First-principles data

At the GAM level, a neutral iron antisite on the calcium site in double perovskite Ca₂FeSbO₆ (40-atom cell, from the pure elements) (remark: not the ground state; doubtful: it includes the strain energy of another functional's geometry) shows a ΔEf of 4.37 eV.

According to HSE06, the (101̄0) face of BaCoO₂ (space group No. 152) (16.4 Å film) has a CBM depth below vacuum of 1.62 eV.

According to r²SCAN, a neutral vacancy on the chlorine sublattice in RbLiTeCl₆ (space group No. 149) (27-atom cell) has a net magnetic moment of the simulation cell (spin only) of 1 μ_B and a highest spin moment of any atom of 0.377 μ_B.

According to HSE06, a neutral vacancy on the niobium sublattice (site 1 of 3) in TaNb₂C₃ (space group No. 12) (36-atom cell, from the pure elements) (remark: doubtful: it includes the strain energy of another functional's geometry) has a ΔEf of 4.68 eV.

According to GGA-PBEsol, the (111) face of manganese diantimonide (MnSb₂) (space group No. 205) (11.2 Å film) has a mean density of states in a window of roughly ±0.4 eV centred on EF of 0.685 states/eV per atom, a spin polarization ratio near the Fermi energy of -30.37 % and a highest spin moment of any atom of 3.360 μ_B.

At the GGA-PBEsol level, titanium substituting for tellurium in gamma-tellurium dioxide (1 in 8) (remark: doubtful: it relaxed to a cell whose proportions differ from the given one's by over 8%) shows a calculated widest band gap in the vicinity of the Fermi level of 2.649 eV and a calculated energy gap between occupied and unoccupied states of 2.649 eV. Experiment gives undoped TeO2 (P41212) an optical gap of 3.5 eV.

According to HSE06, a neutral vacancy on the iron sublattice (site 1 of 3) in Sr₄RuFe₃O₁₂ (space group No. 123) (40-atom cell) has a highest spin moment of any atom of 3.324 μ_B.

At the HSE06 level, a slab cut parallel to the (001) plane of Ra₂AuO₃ (about 13 Å thick (on the ordered crystal's own axes), with Sr for the outermost Ra) shows an electron work function of 2.19 eV.

At the LDA level, germanium substituting for aluminum (site 4 of 4) in CaMg₃Al₈ (space group No. 156) (1 in 24) shows a mean density of states in a window of roughly ±0.4 eV centred on EF of 0.419 states/eV per atom.

At the GGA-PBEsol level, cobalt substituting for indium in IGZO (InGaZnO₄) (space group No. 160) (1 in 4) (remark: doubtful) shows a calculated widest band gap in the vicinity of the Fermi level of 0.811 eV. Experimentally, undoped InGaZnO4 (R-3m) has a band gap of 3.27 eV (powder, optical gap).

At the PET-OMAD-S (machine-learned potential) level, RuSn₄ (space group No. 68) shows an average volume per atom of 22.9 Å^3/atom.

At the r²SCAN level, Cd₅SeTe₄ (space group No. 44) shows an average electron effective mass of 0.09 m0.

At the PBEsol+DMFT level, the (110) face of Fe₄Pt (space group No. 87) (4.6 Å film) shows a maximum long-time d-shell magnetic moment in the paramagnetic phase of 2.822 μ_B and a maximum instantaneous local moment of a d shell of 2.933 μ_B.

According to optPBE-vdW, Ru substituting for Fe (site 1 of 2) in FeSi2 (space group Cmce) (1 in 8) (remark: doubtful: it includes the strain energy of another functional's geometry) has a ΔE_sub of 0.01 eV.

At the GGA-PBEsol level, VCuAl (space group No. 107) shows a mean density of states in a window of roughly ±0.4 eV centred on EF of 0.552 states/eV per atom.

According to r²SCAN, Sr₂AuN (space group No. 166) (remark: doubtful) has a directionally averaged hole effective mass (harmonic mean) of 1.663 m0.